Computed values

| Compound | Symmetry | Case | Theory | Remark | Result | lab value |
|---|---|---|---|---|---|---|
| β-Bi2Pd | - | [110] axis strained uniaxially by -3.6% | LDA | - | volume 23.8 Å³ per atom | unstrained Bi2Pd (I4/mmm): volume = 24.46 Å³/atom (diffraction) |
| ordered In0.5Ga0.5Sb | P3m1 | - | PBE | - | volume 33.3 Å³ per atom | - |
| Sc2InN3 | I4/mmm | - | HSEsol | - | calculated band gap 1.55 eV | - |
| Co2PdNi2 | R-3m | - | r2SCAN | - | net magnetic moment 1.12 μB per atom | - |
| TiWO5 | Pmm2 | +1.6% axial strain along [010] at fixed cross-section | r2SCAN | - | energy relative to the unstrained cell 2.490 meV/atom; uniaxial stress, positive in tension 4.200 GPa | - |
| TaOTe | Cmmm | - | PBE | - | formation energy -1.14 eV per atom | - |
| InBN2 | P-6m2 | on the lattice of GaBN2 | r2SCAN+rVV10 | - | density of states within about 0.2 eV of the Fermi level 0.302 states/eV per atom; mean Fermi velocity 2.987 10⁵ m/s | - |
| Mo2SSe2Te | P3m1 | +1.5% biaxial strain in the (0001) plane | rev-vdW-DF2 | - | lattice constant a 3.373 Å; lattice constant c 12.98 Å; density 6.613 g/cm³; mean distance to the nearest neighbour 2.545 Å; shortest distance from S to its first shell of neighbours 2.452 Å; longest distance from S to its first shell of neighbours 2.452 Å | - |
| BiSbSeTe2 | - | atomically thin sheet, +3% in-plane biaxial strain | r2SCAN+D3(BJ) | doubtful | ionization potential 5.61 eV | - |
| SnZnSSe | P3m1 | - | LDA | - | volume 25.8 Å³ per atom | - |
| Co3Ag3Sn2 | Pmm2 | under biaxial strain of +2% in the (100) plane | PBE | doubtful: the k-mesh, or the interpolation on it, may be too coarse | largest spin moment on one atom 1.598 μB | - |
| NiHfO3 | R-3 | - | r2SCAN | doubtful: it includes the strain energy of another functional's geometry | formation energy -2.62 eV per atom | - |
| ordered Sc0.5In0.5N | R-3m | 12 GPa | MACE-MPA-0+D3(BJ) (machine-learned potential) | - | volume 11.2 Å³ per atom | - |
| ZrTi3O8 | P2 | - | r2SCAN | without LO-TO splitting | highest zone-center phonon frequency 809 cm⁻¹ | - |
| InB3N3P | Pmm2 | - | SCAN | - | calculated band gap 0.43 eV | - |
| MgTi4O8 | R-3m | under biaxial strain of +1% in the (0001) plane | PBEsol | - | strain normal to the (0001) plane -0.739 % | - |
| Sc4In3N7 | C2/m | -1% uniaxial strain along [010] | optB88-vdW | - | mean electron effective mass 0.92 electron masses | - |
| W4S3Se4Te | Cm | [010] axis strained uniaxially by +1.6% | r2SCAN+D3(BJ) | - | volume 20.5 Å³ per atom | - |
| cubic SrZrO3 | Pm-3m | - | HSE06@PBE | - | calculated band gap 5.18 eV | - |
| In4P3N | P-43m | - | PBE | - | volume 23.5 Å³ per atom | - |
| Cs2ScTa2O8 | P4/mmm | using the Cs2LaTa2O8 cell parameters | PBE | doubtful | density of states within about 0.4 eV of the Fermi level 0.383 states/eV per atom | - |
| CdZn6Se3Te4 | R3m | - | r2SCAN | - | lattice constant a 4.228 Å; lattice constant c 72.86 Å; density 5.529 g/cm³; mean distance to the nearest neighbour 2.552 Å | - |
| Ti3MoN2 | Imm2 | [010] axis strained uniaxially by +0.75% | PBEsol | - | volume 12.2 Å³ per atom | - |
| NbMoCN | P3m1 | under biaxial strain of +1.2% in the (0001) plane | PBE | - | strain normal to the (0001) plane -0.563 % | - |